Calculated properties

Crystal; Symmetry; System; Functional; Result; lab value
GeSe; #63; -; r2SCAN+rVV10; volume 26.2 Å³ per atom; GeSe (Pnma): volume 22.91 Å³/atom (diffraction)
DyMg₂Rh₃; #164; -; DFT-r2SCAN; bulk modulus 124 GPa; -
HgBe3Te4; C2; -; HSEsol; "calculated least direct gap 2.51 eV; calculated band gap with spin-orbit coupling 2.11 eV; density 6.29 g/cm³; energy above competing phases 23 meV/atom"; -
L10 PdZn; P4/mmm; -; DFT-r2SCAN; "density 10.22 g/cm³; cohesive energy 3.37 eV/atom; states at Fermi level 0.204 per eV per atom"; -
Ti₂SiC MAX phase; -; -; DFT-r2SCAN; "logarithmic mean energy of the phonons that couple 27.4 meV; London penetration depth without defects in r2SCAN 49 nm; coherence length without defects in r2SCAN 2085 nm; product of λ and the phonons' mean square energy in r2SCAN 512 meV²"; -
BaC₃F; #164; -; DFT-r2SCAN; "shear modulus 65 GPa; Young's modulus 164 GPa"; -
GaGeSe; R-3m; -; r2SCAN+D4; "density 5.08 g/cm³; energy above competing phases 8 meV/atom"; -
P; #63; no spin; HSEsol; volume 21.6 Å³ per atom; P (Cmce): volume 19.03 Å³/atom (293 K, diffraction)
MgZnO₂; #141; -; DFT-r2SCAN; "shear modulus 101 GPa; Young's modulus 255 GPa"; -
TiWO₅; #8; -; DFT-HSE06; calculated band gap 2.53 eV; -
TiV2B6; Cmmm; -; DFT-r2SCAN; resistivity at 300 K 11.2 μΩ cm; -
HfNb7Mo4; P-3m1; -; DFT-r2SCAN; resistivity at 300 K of a square wire 8 nm wide in r2SCAN 31.1 μΩ cm; -